Within rev-vdW-DF2, a free-standing 2D crystal of Ge2Sb2Se5 (P-3m1) (1 layer) is found to have an electron affinity of 4.88 eV.
the MgZnO2 (11-20) surface (P3m1) (9.8 Å film) was studied in DFT-PBEsol, where its electron affinity equals 3.71 eV.
the In2GaAlAs3P (010) surface (Cm) (6.2 Å film) was studied in PBE0@PBE, where its electron affinity equals 4.22 eV.
Within DFT-r2SCAN, the Ga5P2As3 (100) surface (Imm2) (3.9 Å film) (remark: doubtful: the k-points may have missed a band edge, or a crossing of bands) is found to have an electron affinity of 3.57 eV.
A free-standing 2D crystal of rhombohedral bismuth triselenide (R-3m) (2 layers) was studied in r2SCAN+D3(BJ), where its electron affinity equals 5.01 eV.
the MgZn4O5 (100) surface (C2/m) (17.4 Å film) was studied in DFT-r2SCAN, where its electron affinity equals 4.69 eV. In experiments on Zn0.8Mg0.2O (P63mc), the electron affinity is 3.7 eV (film, UPS and UV-vis Tauc gap).
the RbAuBr3 (010) surface (C2/m) (14.9 Å film) was studied in PBEsol+D3, where its electron affinity equals 5.43 eV.
the wurtzite aluminium phosphide (10-10) surface (13.3 Å film) was studied in DFT (LDA), where its electron affinity equals 4.20 eV.
The (11-20) surface of CsICl2 (R-3m) (9.0 Å film) was studied in DFT (LDA), where its electron affinity equals 3.82 eV.
Within DFT (LDA), a free-standing 2D crystal of WSeTe (P-3m1) (1 layer) (remark: doubtful) is found to have an electron affinity of 4.21 eV.
the CdMgSTe (11-20) surface (P3m1) (4.3 Å film) was studied in PBE+D3, where its electron affinity equals 3.00 eV.
Within PBE+D3(BJ), a free-standing 2D crystal of Ga4TeSe3 (P2/m) (2 layers) is found to have an electron affinity of 4.18 eV.
the SrCdSnH2 (11-20) surface (P3m1) (7.1 Å film) was studied in DFT-HSE06, where its electron affinity equals 3.52 eV.
the Sr2PdO3 (001) surface (Immm) (12.7 Å film) was studied in DFT-PBEsol, where its electron affinity equals 2.59 eV.
Within PBE+D3(BJ), a free-standing 2D crystal of SnSSe (Pmn21) (2 layers) is found to have an electron affinity of 5.30 eV.
Within DFT-r2SCAN, the HP3-silicon disulfide (110) surface (13.6 Å film) is found to have an electron affinity of 4.21 eV.
the GeSiN2O (001) surface (P21) (19.2 Å film) was studied in r2SCAN+D3(BJ)-ATM, where its electron affinity equals 3.42 eV.
Within DFT-PBE, the Pb3Si5 (11-20) surface (R3m) (4.3 Å film) is found to have an electron affinity of 4.26 eV.
the Zn3SSe2 (10-10) surface (P63mc) (6.9 Å film) was studied in HSEsol, where its electron affinity equals 3.56 eV.
Within DFT (LDA), the cinnabar mercuric telluride (10-10) surface (15.1 Å film) is found to have an electron affinity of 4.49 eV. When HgTe (F-43m) is measured, the electron affinity is 5.5 eV.
A (110)-oriented film of CsI (cesium iodide) (about 11 Å thick, with Tl for the outermost Cs) was studied in r2SCAN+D4, where its electron affinity equals 2.89 eV.
the In2AlN3 (100) surface (Cmc21) (15.4 Å film) was studied in DFT (LDA), where its electron affinity equals 4.58 eV.
Within DFT-r2SCAN, the (001) surface of YNbO4 (P2/c) (7.9 Å film) is found to have an electron affinity of 3.47 eV.
The (100) surface of GaAlS3 (C2/m) (15.1 Å film) was studied in DFT-PBEsol, where its electron affinity equals 5.36 eV.